We ran DFT-PBEsol on GaAl2NP2 (Imm2) and found that its theoretical lowest direct bandgap is 0.517 eV. We ran DFT-r2SCAN on Cr2Mn (Cmcm) (+0.8% biaxial strain in the (010) plane) and found that its density of states within about 0.2 eV of the Fermi energy is 1.087 states/eV per atom, its energy relative to the unstrained structure is 2.143 meV/atom and its ⟨σ∥⟩ (tension positive) is 3.784 GPa. When W2Mo3C5 (tungsten molybdenum carbide) (P-6m2) is calculated with r2SCAN+rVV10, the enthalpy of formation is -0.23 eV per atom. When BaCaSnF8 (barium calcium tin fluoride) (Cm) is calculated with MS1, the volume is 16.4 Å3/atom. When the Ba-Ni-Cu compound Ba2NiCu (Amm2) (lattice fixed to that of Ba2PtCu) is calculated with DFT-PBEsol, the theoretical E_gap is 0.00 eV. We ran WC on BaSr2Cd2O5 (C2/m) and found that its theoretical lowest direct bandgap is 1.753 eV. We ran DFT-PBEsol on AgSn2Te3 (silver tin telluride) (Immm) and found that its bulk modulus K is 56 GPa. We ran DFT-HSE06 on Zn5S4Te (P3m1) and found that its theoretical lowest direct bandgap is 1.109 eV. When IrRuGe4 (iridium ruthenium germanide) (P4/mmm) is calculated with DFT-PBEsol (remark: without LO-TO splitting), the highest-frequency Γ mode without LO–TO splitting is 198 cm⁻¹. When HfWTiN3 (hafnium tungsten titanium nitride) (P-3m1) (lattice fixed to that of HfZrTiN3) is calculated with WC, the density of states within about 0.4 eV of the Fermi energy is 0.507 states/eV per atom. When the Hf-Fe-Ir-In compound HfFeIrIn (F-43m) (under biaxial strain of +1.2% in the (110) plane) is calculated with PBEsol+DMFT, the highest long-lived on-site d-electron moment in the paramagnetic (PM) phase is 0.583 μB, the maximum equal-time d-shell moment is 1.818 μB and the effective mass enhancement is 1.844. We ran DFT (LDA) on LiZrIrSn (F-43m) and found that its stiffness matrix element C44 is 112.8 GPa, its Poisson's ratio (Hill) is 0.285, its longitudinal acoustic velocity (polycrystalline average) is 5.177 km/s, its transverse elastic wave velocity in the polycrystal is 2.837 km/s and its θD from the mean sound velocity is 371.9 K. We ran r2SCAN+D3(BJ)-ATM on AgScI4 (silver scandium iodide) (I-4) (P = 3 GPa) and found that its εs is 6.3. We ran PET-OMAD-S (machine-learned potential) on WNi2 (Immm) (remark: without LO-TO splitting) and found that its highest-frequency Γ mode without LO–TO splitting is 263 cm⁻¹. We ran DFT-r2SCAN on In2AlP2As (P3m1) and found that its volume is 24.7 Å3/atom. We ran DFT-r2SCAN on the La-Fe-Ga compound LaFeGa5 (P4/mmm) (remark: not the ground state; doubtful) and found that its density of states within about 0.2 eV of the Fermi energy is 0.476 states/eV per atom. When In3Te4 (indium telluride) (R-3m) (under biaxial strain of +1% in the (0001) plane) is calculated with LDA (VWN), the density of states within about 0.2 eV of the Fermi energy is 0.295 states/eV per atom. When AlInGaBSbAs3 (Pm) is calculated with TASK, the CBM effective mass is 0.18 m₀. When Hf3TiC2N2 (P4mm) is calculated with DFT-PBEsol, the density of states within about 0.2 eV of the Fermi energy is 0.240 states/eV per atom, the GH is 198.4 GPa, the Hill-averaged Young's modulus is 475.5 GPa, the stiffness matrix element C11 is 515.1 GPa, the stiffness matrix element C12 is 163.6 GPa and the stiffness matrix element C13 is 105.6 GPa. In the lab, VIr3 (Pm-3m) shows a volume of 13.85 Å³/atom (diffraction). When VIr3 (Pm-3m) is calculated with DFT-HSE06, the volume is 13.6 Å3/atom. We ran DFT-r2SCAN on CuBC4N4 (P-43m) (under biaxial strain of -1.6% in the (001) plane) and found that its energy relative to the unstrained structure is 0.607 meV/atom and its ⟨σ∥⟩ (tension positive) is -0.383 GPa. When Ta3NbVN5 (P3m1) is calculated with DFT-PBEsol, the density of states within about 0.2 eV of the Fermi energy is 0.080 states/eV per atom, the GH is 247.7 GPa, the Hill-averaged Young's modulus is 601.6 GPa, the stiffness matrix element C11 is 646.8 GPa, the stiffness matrix element C12 is 208.6 GPa and the stiffness matrix element C13 is 152.5 GPa. When Ga3AlNAs3 (Pm) is calculated with r2SCAN+D4, the theoretical E_gap is 0.00 eV. When Ag2GeSiS4 (Fmm2) is calculated with DFT-PBEsol (remark: without LO-TO splitting), the highest-frequency Γ mode without LO–TO splitting is 509 cm⁻¹. When Sr2Ag4Ga2SnSi (C2) is calculated with rev-vdW-DF2 (remark: doubtful: it includes the strain energy of another functional's geometry), the enthalpy of formation is -0.30 eV per atom. When ZrTiSe4 (P2/m) is calculated with DFT (LDA), the density of states within about 0.4 eV of the Fermi energy is 0.296 states/eV per atom. We ran BLYP on SrCu2Te2 (strontium copper telluride) (I4/mmm) (under uniaxial strain of +1.2% in the [100] direction) and found that its theoretical E_gap is 0.58 eV. We ran DFT-HSE06 on PdNiCuAl (I-4m2) and found that its enthalpy of formation is -0.56 eV per atom. When Y2Ru2Ga (Immm) is calculated with HISS, the volume is 19.8 Å3/atom. We ran DFT-HSE06 on Ir4Bi3SbP4 (P1) and found that its reciprocal of the direction-averaged inverse hole effective mass is 0.363 m₀ and its ΔE_mix vs. P21/c IrSbP and P21/c IrBiP is 6.249 meV/atom. When ScTa5 (P-62m) is calculated with DFT-PBEsol, the density of states within about 0.2 eV of the Fermi energy is 1.266 states/eV per atom. When Zn2Hg2SSe2Te (Pmm2) is calculated with PET-OMAD-S (machine-learned potential), the enthalpy of formation is -0.38 eV per atom.